Simulation summary

## O4 Sr1 Y2 (Fd$\bar{3}$m, cubic), point defect $\mathrm{Ca_{Y}}$, on 1 of 8 sublattice sites
r2SCANh results
calculated widest gap near the Fermi level: 4.638 eV
calculated gap between filled and empty levels: 0.000 eV
net spin moment of the cell: 1 μB
largest spin moment on one atom: 0.149 μB
experimental value: undoped O4 Sr1 Y2 (Pnma): band gap 6.1 eV (vacuum-ultraviolet reflectance)

## NbW2Mo2S10 (Cm), sheet, 2 layers
HSEsol results
work function: 6.15 eV

## Ag3 Al4 (R3, rhombohedral), neutral point defect $\mathrm{Al_{Ag}}$, 28-atom supercell
vdW-DF2 results
density of states within about 0.4 eV of the Fermi level: 0.335 states/eV per atom

## F1 I2 La1 (P6$_{3}$/mmc, hexagonal), free-standing 2D crystal, 2-layer
BLYP+D3(BJ) results
electron affinity: 3.54 eV

## Ag2 Mg1 Se4 Ti1 (I$\bar{4}$, tetragonal)
PBEsol results
remark: without LO-TO splitting
top optical phonon: 318 cm-1

## Al1 C1 Ta1 Ti1 (P$\bar{6}$m2, hexagonal)
LDA results
density of states within about 0.4 eV of the Fermi level: 0.346 states/eV per atom

## CuI2Cl (P21/m)
r2SCAN results
mean electron mass: 1.83 m_e

## chalcopyrite AgAlTe$_{2}$, point defect $\mathrm{Sn_{Te}}$, on 1 of 16 sublattice sites
M05-2X results
calculated gap between filled and empty levels: 3.429 eV

## Co1 Mg1 Zn12 (C2/m, monoclinic), neutral point defect $\mathrm{Co_{Zn}}$ (site 2 of 4), 28-atom supercell
OFR2 results
density of states within about 0.4 eV of the Fermi level: 0.341 states/eV per atom

## 1T-ZrTe$_{2}$, point defect $\mathrm{Na_{Zr}}$, on 1 of 9 sublattice sites
r2SCAN+D3(BJ) results
lattice constant a: 4.014 Å
lattice constant c: 6.592 Å
mean distance from the doped site to its 6 nearest neighbours: 3.057 Å
change in volume per atom: -0.489 %

## Fe4 P2 Sc1 (P4$_{2}$/mnm, tetragonal)
HISS results
net moment: 1.49 μB/atom

## Ca1 Sn2 (R$\bar{3}$m, rhombohedral), point defect $\mathrm{In_{Sn}}$ (6-fold site), doped with 25% indium
LDA results
density of states within about 0.4 eV of the Fermi level: 0.385 states/eV per atom